When unstrained BaCuF4 (Cmc21) is measured, the volume is 14.46 Å³/atom (diffraction). PET-OMAD-S (machine-learned potential) gives BaCuF4 (Cmc21) (-2% uniaxial strain along [001]) a V/N of 14 A^3/atom. PET-OMat-S (machine-learned potential) predicts that defect chalcopyrite CdAl$_{2}$Te$_{4}$ has a V/N of 34 A^3/atom. GFN1-xTB (tight binding) predicts that Ge$_{3}$Si (P3m1) (-1.5% (0001) biaxial strain) has a V/N of 23 A^3/atom. GGA-PBEsol predicts that TaNbO$_{5}$ (P2/m) (-1% (100) biaxial strain) has a V/N of 17 A^3/atom. In the lab, unstrained MoS2 (R3m) shows a volume of 17.61 Å³/atom (diffraction). GFN1-xTB (tight binding) predicts that 3R-MoS$_{2}$ (R3m) (-0.75% (0001) biaxial strain) (remark: doubtful: it relaxed to a cell whose proportions differ from the given one's by over 8%) has a V/N of 18 A^3/atom. vdW-DF-cx gives Pb$_{2}$ZrNbO$_{6}$ (I4mm) a V/N of 14 A^3/atom. GGA-PBEsol gives K$_{2}$TaPO$_{6}$ (Fm-3m) a V/N of 10 A^3/atom. PET-OMat-S (machine-learned potential) gives FeNi7 (C2/m) a V/N of 11 A^3/atom. When BN (F-43m) is measured, the volume is 5.91 Å³/atom (diffraction). rVV10 gives BN (P-6m2) a V/N of 9 A^3/atom. PET-OMAD-S (machine-learned potential) gives HfSe2 (P21/c) (-1% biaxial strain in the (100) plane) a V/N of 22 A^3/atom. WC predicts that Ni2AlSe2 (I4/mmm) has a V/N of 17 A^3/atom. PBE+U predicts that rhombohedral GdCr$_{3}$B$_{4}$O$_{12}$ has a V/N of 10 A^3/atom. Experiment gives unstrained PtSe2 (P-3m1) a volume of 20.18 Å³/atom (diffraction). optB88-vdW gives 1T-PtSe2 (P-3m1) (-2% uniaxial strain along [1-100]) (remark: doubtful: it relaxed to a cell whose proportions differ from the given one's by over 8%) a V/N of 22 A^3/atom. r²SCAN gives Li$_{2}$AsCl (P-6m2) a V/N of 19 A^3/atom. GGA-PBE gives K$_{3}$GaSe$_{3}$ (P2$_{1}$/c) a V/N of 33 A^3/atom. In experiments on LiZn (Fd-3m), the volume is 15.14 Å³/atom (diffraction). LDA gives LiZn (Fd-3m) a V/N of 13 A^3/atom.